Computed values

Calculations on a 2D slab of tin bismuth telluride (SnBi2Te4) with PET-MAD-S 1.6 (machine-learned potential) (remark: without LO-TO splitting) yield a highest zone-center phonon of 143 cm⁻¹.
Calculations on the Co-Cu compound CoCu (No. 59) with GGA-PBEsol (remark: without LO-TO splitting) yield a highest zone-center phonon of 277 cm⁻¹.
With PET-MAD-S 1.6 (machine-learned potential), we obtain for the Al-Cu compound Al2Cu (No. 164) (+1% uniaxial strain along [1-100]) (remark: without LO-TO splitting) a highest zone-center phonon of 350 cm⁻¹.
With PET-OMAD-S (machine-learned potential), we obtain for MgLa6Ga (P4/mmm) (remark: without LO-TO splitting) a highest zone-center phonon of 181 cm⁻¹.
Calculations on GeN2Zn (No. 187) with vdW-DF (remark: without LO-TO splitting) yield a highest zone-center phonon of 587 cm⁻¹. As measured, GeN2Zn (Pna21) has a highest zone-centre phonon of 785.9 cm⁻¹ (single crystal, polarized micro-Raman).
With PET-OMat-S (machine-learned potential), we obtain for BInN2 (No. 160) (remark: without LO-TO splitting) a highest zone-center phonon of 1217 cm⁻¹.
Calculations on strontium zirconium titanium oxide (Sr3ZrTi2O9) (No. 65) with DFT-LDA (remark: without LO-TO splitting) yield a highest zone-center phonon of 851 cm⁻¹.
Calculations on zinc lanthanum oxide (ZnLa2O4) (No. 139) with GGA-PBEsol (remark: without LO-TO splitting) yield a highest zone-center phonon of 658 cm⁻¹.
Calculations on vanadium niobium carbide (VNbC2) (No. 123) with GGA-PBE (remark: without LO-TO splitting) yield a highest zone-center phonon of 653 cm⁻¹.
With MACE-MPA-0 (machine-learned potential), we obtain for ordered PbZr0.5Ti0.5O3 (No. 123) (remark: without LO-TO splitting) a highest zone-center phonon of 749 cm⁻¹.
With PET-OMat-S (machine-learned potential), we obtain for Ge2PbSi (No. 3) (remark: without LO-TO splitting) a highest zone-center phonon of 256 cm⁻¹.
Calculations on Ba2AlNbO6 (P4/mmm) with GGA-PBE (remark: without LO-TO splitting) yield a highest zone-center phonon of 644 cm⁻¹.